We ran PBE on ScZr4Ni5Sn5 (R3m, rhombohedral) and found that its ΔEf is -0.7 eV atom⁻¹. We ran MACE-MPA-0 (machine-learned potential) on LuAlS3 (C2/m, monoclinic) and found that its ΔEf is -1.5 eV atom⁻¹. We ran PBE on a 2D form of GaSe and found that its average in-plane Young's modulus of the sheet is 65.99 N/m. When MgZnF4 (Cmmm) (+1.6% uniaxial strain along [010]) is calculated with LDA, the energy relative to the unstrained structure is 1.357 meV/atom and the uniaxial stress (+ tensile, − compressive) is 2.906 GPa. We ran PBE on KAuO2 (Cmcm, orthorhombic) and found that its mean atomic volume is 21 A^3/atom. When KAuO2 (Pmmm) is measured, the volume is 15.75 Å³/atom (diffraction). We ran PBE+D3(BJ) on ZrSe2 (Fm-3m) and found that its crystallographic density Dx is 5.958 g/cm3, its avg. NN distance rNN is 2.825 angstrom, its lattice parameter a is 6.525 angstrom and its smallest separation between any zirconium atom and another atom is 2.825 angstrom. In the lab, ZrSe2 (hexagonal, P-3m1) shows a density of 5.48 g/cm³. We ran GFN1-xTB (tight binding) on MoSSe (P63mc, hexagonal) (-0.8% axial strain in the [1-100] direction) (remark: doubtful: it relaxed to a cell whose proportions differ from the given one's by over 8%) and found that its calculated E_gap is 1.1 eV. In experiments on MoSSe (P3m1), the optical gap is 1.78 eV (film, 1 layer, 0 K, photoluminescence of the neutral exciton). We ran PET-OMat-S (machine-learned potential) on Zr2CN (R-3m, rhombohedral) (biaxial ε∥ = +3%, (0001) plane) and found that its energy relative to the unstrained structure is 31.24 meV/atom and its average in-plane stress (tensile positive) is 12.86 GPa.